Calculated properties

Within PET-OMat-S (machine-learned potential), rutile germanium dioxide (remark: without LO-TO splitting) is found to have a top optical phonon of 781 cm⁻¹. When GeO2 (P42/mnm) is measured, the highest zone-centre phonon is 870 cm⁻¹ (rutile, single crystal, nonpolarized backscattering Raman).

HfGeSi4N8 (space group Pm) was studied in GFN1-xTB (tight binding) (remark: without LO-TO splitting), where its top optical phonon equals 984 cm⁻¹.

stannite-type copper cadmium tin selenide (under biaxial strain of -2.4% in the (001) plane) was studied in DFT (r2SCAN) (remark: without LO-TO splitting), where its top optical phonon equals 234 cm⁻¹.

Within PET-MAD-S 1.6 (machine-learned potential), cubic indium nitride (under biaxial strain of -0.8% in the (001) plane) (remark: without LO-TO splitting) is found to have a top optical phonon of 469 cm⁻¹. In the lab, InN (F-43m) shows a highest zone-centre phonon of 457 cm⁻¹ (film, Raman scattering).

Within rigid-ion Morse (force field), SnSiO4 (space group Cmmm) (+2.4% biaxial strain in the (010) plane) (remark: without LO-TO splitting) is found to have a top optical phonon of 901 cm⁻¹.

AgPdCs2F6 (space group No. 225) was studied in DFT (PBEsol) (remark: without LO-TO splitting), where its top optical phonon equals 421 cm⁻¹.

Within PET-MAD-S 1.6 (machine-learned potential), RuWSi4 (space group No. 12) (remark: without LO-TO splitting) is found to have a top optical phonon of 433 cm⁻¹.

CuAgMg (space group No. 74) was studied in EAM (force field) (remark: without LO-TO splitting), where its top optical phonon equals 254 cm⁻¹.